At the WC level, c-BN(110) (film thickness 10.2 Å) shows a computed minimum direct band gap of 2.958 eV. As measured, BN (hexagonal (h-BN), P63/mmc) has a smallest direct gap of 6.4 eV (film, 300 K, photocurrent spectroscopy). According to r²SCAN+D3(BJ), an atomically thin sheet of 3R-WS₂ (3-layer) (remark: doubtful) has an E_vac − E_CBM of 3.96 eV. According to DFT-PBE, a neutral missing Pb atom (site 3 of 3) in Pb₃ZrTi₂O₉ (P4mm, #99) (calculated in a cell of 30 atoms) (remark: doubtful: the moment doesn't fit the electron count, so bands are partly filled on this k-mesh) has a cell spin magnetic moment of 0.744 μ_B and a maximum spin magnetic moment on a single atom of 0.092 μ_B. At the HSE06@PBE level, ordered Cd₀.₂₅Hg₀.₇₅Br₂ (Pmm2, #25) shows a computed energy gap of 2.55 eV. At the DFT (r2SCAN) level, Pt₃NiSi₄ (P2₁/m, #11) shows an electronic density of states near the Fermi level (within about 0.4 eV) of 0.252 states/eV per atom. At the DFT-PBE level, substitutional Ge on the Al site in ordered In₀.₅Al₀.₅Sb (P3m1, #156) (-1% biaxial strain in the (0001) plane, 1/9 doping) (remark: doubtful) shows a cell spin magnetic moment of 0.200 μ_B and a maximum spin magnetic moment on a single atom of 0.039 μ_B. At the DFT (r2SCAN) level, B3 TiC(110) (film thickness 6.7 Å) shows an E_vac − E_CBM of 3.33 eV. At the SevenNet-l3i5 (machine-learned potential) level, PbSnSTe (R3m, #160) (remark: without LO-TO splitting) shows an ω_max(Γ) of 163 cm-1. At the PET-OMat-S (machine-learned potential) level, L10 FePt(110) (P4/mmm, #123) (film thickness 7.6 Å) shows a surface formation energy of 2.21 J/m². According to DFT-PBEsol, TiTaC₂ (R-3m, #166) has an E_form of -0.83 eV/atom. At the optB88-vdW level, a neutral Se-on-Pb antisite (site 2 of 2) in Pb3SSe2 (Immm) (30-atom cell, from the pure elements) shows a defect formation energy of 2.27 eV. According to PET-OMat-S+D3(BJ) (machine-learned potential), LaYCl₆ (P-6, #174) has a B_0 of 38 GPa. According to MS2, a neutral missing Zr atom in Hf₂Zr₂C₃N (R-3m, #166) (32-atom supercell, referenced to the pure elements) (remark: doubtful: it includes the strain energy of another functional's geometry) has a defect formation energy of 9.01 eV. At the DFT-PBE level, chalcopyrite ZnGeP2 (I-42d) shows an a of 5.501 Å, a lattice constant c of 10.84 Å, a density of 4.049 g/cm3, an average nearest-neighbor distance of 2.364 Å and a smallest interatomic separation of 2.358 Å. As measured, it has a = 5.465, c = 10.771 Å (chalcopyrite, 298 K) and a density of 4.18 g/cm³ (chalcopyrite, 298 K, X-ray). At the DFT (r2SCAN) level, RuRh2PtAl4 (P4mm) shows an electronic density of states near the Fermi level (within about 0.4 eV) of 0.253 states/eV per atom. At the DFT-PBEsol level, ordered In₀.₅Ga₀.₅Te(11-20) (R-3m, #166) (film thickness 6.3 Å) shows an electronic density of states near the Fermi level (within about 0.2 eV) of 0.278 states/eV per atom.